orthorhombic Fe2PtPdNi4 (space group Pmm2) by DFT-LDA (remark: doubtful: it includes the strain energy of another functional's geometry) → formation energy per atom -0.04 eV atom⁻¹
Mg2Sn4CN (space group P-3m1) by PET-OMAD-S (machine-learned potential) → bulk modulus B0 54 GPa
rhombohedral COTe (space group R3m) by HSE06+D3 → cell length a 7.056 Å, cell parameter along the c axis 6.309 Å, density ρ 2.850 g/cm^3, average distance from each atom to its closest neighbor 1.413 Å, distance from carbon to the closest atom in its first coordination shell 1.156 Å, longest C bond length in the first coordination shell 1.156 Å
hexagonal V2CSb (space group P63/mmc), on the lattice of Ti2CSb by rev-vdW-DF2 → mean density of states in a window of roughly ±0.2 eV centred on EF 0.999 states/eV per atom
rhombohedral La2NiCdO6 (space group R-3), R-3 order with 50% unlike pairs by GGA-PBEsol → formation energy per atom -2.15 eV atom⁻¹
orthorhombic CoPdNi3 (space group Imm2) by GGA-PBEsol → cell length a 2.541 Å, cell parameter along the b axis 3.509 Å, cell parameter along the c axis 12.69 Å, density ρ 10.02 g/cm^3, average distance from each atom to its closest neighbor 2.426 Å, distance from cobalt to the closest atom in its first coordination shell 2.386 Å
Co6NiTi2Si2 (space group P3m1) by HSE → calculated energy band gap 0.00 eV
Mg3Al2O6 (space group R3m) by GGA-PBEsol → low-frequency dielectric constant 10.1
Ba2PdS (space group Imma) by r²SCAN → hole effective mass (harmonic mean over directions) 0.152 m₀, energy relative to the R-3m ordering -7.538 meV atom⁻¹
monoclinic SrCaPtCuAl4 (space group C2), C2 order by r²SCAN+SOC (remark: doubtful: it includes the strain energy of another functional's geometry) → formation energy per atom -0.61 eV atom⁻¹
hexagonal GaB2As3 (space group P63mc), +0.5% biaxial strain in the (0001) plane by PET-OMat-S (machine-learned potential) → average volume per atom 17.0 Å3/atom
orthorhombic CsNpAgS3 (space group Cmcm), +3.6% biaxial strain in the (001) plane by GGA-PBEsol → average volume per atom 27.8 Å3/atom [observed: unstrained CsNpAgS3 (Cmcm): volume 26.86 Å³/atom (100 K, diffraction)]